First-principles data

Crystal & Space group & System & Theory & Remark & Result & lab value \\
\hline
Ru$_2$Ir$_5$Co$_5$ & No. 156 & Pt substitutional on Ir (PtIr) (site 1 of 5), 20% Pt doping & r2SCAN meta-GGA & - & DOS within ~0.4 eV of E$_F$ 0.944 states/eV per atom; degree of spin polarisation around E$_F$ -8.97 %; total spin magnetic moment of the cell 10.69 μB; maximum spin magnetic moment on a single atom 2.101 μB & - \\
Fe$_2$CoNiAl$_4$ & No. 123 & - & r2SCAN meta-GGA & - & DOS within ~0.4 eV of E$_F$ 0.359 states/eV per atom; mixing enthalpy with respect to Fm$\bar{3}$m FeNiAl$_2$ and Fm$\bar{3}$m FeCoAl$_2$ -15.44 meV/atom & - \\
SnSi$_2$Ge$_3$ & No. 156 & - & DFT-LDA & - & DOS within ~0.4 eV of E$_F$ 0.075 states/eV per atom & - \\
6R-calcium disilicide & No. 166 & - & DFT (PBE) & - & DOS within ~0.4 eV of E$_F$ 0.185 states/eV per atom & - \\
HfTi$_2$VO$_8$ & No. 65 & neutral vacancy on the O sublattice ($\mathrm{v_{O}}$) (next to 1 Hf, 1 Ti and 1 V), 24-atom simulation cell & DFT-LDA & doubtful & DOS within ~0.4 eV of E$_F$ 0.387 states/eV per atom; degree of spin polarisation around E$_F$ 60.06 %; maximum spin magnetic moment on a single atom 1.399 μB & - \\
C14 Laves phase TiFe$_2$ & No. 194 & - & DFT (PBE) & doubtful & DOS within ~0.4 eV of E$_F$ 1.136 states/eV per atom; degree of spin polarisation around E$_F$ -8.34 %; maximum spin magnetic moment on a single atom 1.671 μB & ordered moment = 1.4 μB (for Fe, the largest, on the 6h site, at 4 K) \\
ordered VSe$_{0.5}$Te$_{1.5}$ & No. 156 & - & DFT-LDA & - & DOS within ~0.4 eV of E$_F$ 0.634 states/eV per atom; degree of spin polarisation around E$_F$ -19.44 %; maximum spin magnetic moment on a single atom 0.969 μB & - \\
WSiC$_2$ & No. 160 & neutral antisite Si on the C sublattice (SiC) (4-fold site), 28-atom simulation cell & SCAN & - & DOS within ~0.4 eV of E$_F$ 0.408 states/eV per atom & - \\
PdNiSi$_4$ & No. 166 & - & DFT (PBE) & - & DOS within ~0.4 eV of E$_F$ 0.316 states/eV per atom & - \\
TiMoC & No. 119 & - & SCAN & - & DOS within ~0.4 eV of E$_F$ 0.563 states/eV per atom & - \\
NbMo3Se8 & P-6m2 & - & GFN1-xTB (tight binding) & - & DOS within ~0.4 eV of E$_F$ 0.263 states/eV per atom & - \\
rock salt indium(III) phosphide & No. 225 & neutral vacancy on the In sublattice (VIn), 32-atom simulation cell & DFT-LDA & doubtful & DOS within ~0.4 eV of E$_F$ 0.532 states/eV per atom & - \\
ordered WSe$_{0.5}$Te$_{1.5}$ & No. 6 & - & rev-vdW-DF2 & - & DOS within ~0.4 eV of E$_F$ 0.289 states/eV per atom & - \\
RuIr$_3$Ni$_2$Si$_3$ & No. 156 & Ag substitutional on Ir (AgIr) (next to 3 Ni, 1 Ru and 6 Si), sublattice concentration 1/12 & LAK & - & DOS within ~0.4 eV of E$_F$ 0.642 states/eV per atom & - \\
AuCu3-type LuGa$_3$ & - & - & r2SCAN meta-GGA & doubtful & DOS within ~0.4 eV of E$_F$ 0.291 states/eV per atom & - \\
ordered Hf$_{0.5}$Ti$_{0.5}$SSe & No. 6 & Bi substitutional on Se (BiSe) (next to 1 Hf and 2 Ti), sublattice concentration 1/8 & PBE+D3(BJ) & - & DOS within ~0.4 eV of E$_F$ 0.409 states/eV per atom & - \\